| compound | symmetry | system | theory | remark | highest spin moment of any atom [μB] | expt. |
|---|---|---|---|---|---|---|
| monoclinic CoF4Li | P21/c | (010) slab, film thickness 4.8 Å | PBE | not the ground state | 2.837 | - |
| orthorhombic AuCoCuPt | Pmm2 | (110) slab, film thickness 6.7 Å | PBEsol | - | 1.979 | - |
| KCoO2 | I-4 | - | PBE+U | - | 2.811 | - |
| rhombohedral F6NiPt | R-3 | - | PBEsol | - | 1.630 | - |
| CoF4Mn | - | (100)-oriented slab, thickness ≈ 10 Å, indexed as {110} in the underlying tetragonal cell | HSE03 | not the ground state | 4.262 | - |
| manganese aluminate spinel | Fd-3m | - | AM05 | - | 4.327 | ordered moment 3.91 μB (cubic, for Mn, 4.2 K) |
| monoclinic ordered ZnS0.4Te0.6 | Cm | neutral zinc monovacancy (VZn) (site 2 of 5), 30 atoms/cell | PBE | - | 0.000 | - |
| Fe2O3 | R-3c | (0001) surface, 8.9 Å film | PBE | - | 3.226 | - |
| monoclinic nickel tungstate | P2/c | (001) slab, film thickness 7.3 Å | PBE+U | - | 1.754 | - |
| thortveitite-type Mn2P2O7 | C2/m | - | PBE+U | - | 4.707 | - |
| TiCrO4 | Pmn21 | (100) surface, 4.4 Å film | r2SCAN | - | 2.189 | - |
| β-manganese pyrovanadate | C2/m | - | PBEsol+U | - | 4.370 | Mn2V2O7 (alpha, triclinic, P-1): ordered moment 5.19 μB (single crystal, for Mn, 4 K, single-crystal neutron diffraction refinement) |
| Sr2CrO4Cl | Pbcm | - | r2SCAN+rVV10 | - | 0.744 | - |
| rhombohedral Fe3InO6 | R3 | - | r2SCAN | - | 4.036 | - |
| BiI3-type vanadium(III) bromide | - | - | r2SCAN | - | 1.847 | - |
| HfZrSi2O8 | I-4m2 | neutral H interstitial, 36-atom cell | PBE | doubtful: differences from other cells or methods may come from unequal k-meshes, smearings or other settings | 0.247 | - |
| tetragonal IrMn | P4/mmm | (110) slab, film thickness 3.7 Å | PBEsol | doubtful | 3.220 | - |
| orthorhombic CoCuFe2 | Pmmm | - | LDA | - | 2.210 | - |
| CdMnS2 | Pmn21 | (100) surface, 8.2 Å film | PBEsol | - | 4.232 | - |
| monoclinic manganese selenide | C2/m | +2% biaxial strain in the (11-20) plane | AM05 | - | 4.094 | - |
| trigonal Al4GaInN6 | P3m1 | neutral nitrogen monovacancy (VN) (site 1 of 6), 36 atoms/cell | PBE | - | 0.089 | - |
| Ge3Si3N8 | P-6 | neutral Si vacancy, 28-atom cell | r2SCAN | doubtful | 0.637 | - |
| orthorhombic CFTS | Fmm2 | - | r2SCAN | - | 3.231 | - |
| Br2CrI | - | atomically thin sheet | HSE06 | - | 2.967 | - |